Calculated properties

Crystal & Symmetry & System & Theory & Remark & Result & observed \\
\hline
rock-salt ZnO & Fm-3m & -0.75% biaxial strain in the (110) plane & PBEsol on HSE06 bands + spin-orbit coupling & - & μn (directional avg., T = 300 K) 422.7 cm2/V·s; μn (∥ strain plane, avg., 300 K) 424.3 cm2/V·s; cross-plane electron mobility (normal to the strained plane, 300 K) 419.5 cm2/V·s & unstrained ZnO (wurtzite, P63mc): electron mobility = 200 cm²/(V s) (bulk) \\
tetragonal Al2TeSe4 & I4/m & - & DFT (r2SCAN) & - & formation energy per atom -0.7 eV per atom & - \\
Sc6GaN7 & Immm & - & DFT (r2SCAN) & doubtful & electron band mass 0.29 m_e & - \\
orthorhombic ordered Hg0.75Zn0.25Te & Amm2 & at a pressure of 2 GPa & DFT (r2SCAN) & - & atomic volume 32 Å^3/atom & - \\
tetragonal Fr2WOCl5 & I4mm & biaxially strained by +1% in the (001) plane & DFT (PBEsol) & - & minimum optical phonon frequency ω_min at the Γ point (imaginary modes negative) 20.78 cm⁻¹ & - \\
cubic Sc3BSn & Pm-3m & - & DFT (PBEsol) & - & B0 89 GPa & - \\
hexagonal CsAgTe (cesium silver telluride) & P-6m2 & - & vdW-DF3-opt2 & - & minimum optical phonon frequency ω_min at the Γ point (imaginary modes negative) 57.83 cm⁻¹ & - \\
monoclinic Ag4Ti2SeSTe4 & Cm & - & r²SCAN+SOC & doubtful: the gap is so narrow that the bands may be inverted & electron band mass 0.64 m_e & - \\
tetragonal GaAl2N3 (gallium aluminum nitride) & I-4m2 & at a pressure of 6 GPa & HSE06+BSE & - & BSE refractive index at 589 nm 2.307 & GaAl2N3 (alloy, P63mc): refractive index = 2.211 (film, along c, prism coupling at 632.8 nm) \\
monoclinic Ag2CdGeTe2Se2 & C2 & biaxially strained by -1.5% in the (100) plane & GW (G0W0 from r²SCAN) & - & theoretical Eg (direct) 0.647 eV & - \\
cubic intermetallic LiNbIrIn & F-43m & - & BEEF-vdW & - & hole effective mass (harmonic mean over directions) 0.261 m_e & - \\
ZnGeO3 & Amm2 & - & MACE-MPA-0+D3(BJ) (machine-learned potential) & - & atomic volume 15 Å^3/atom & - \\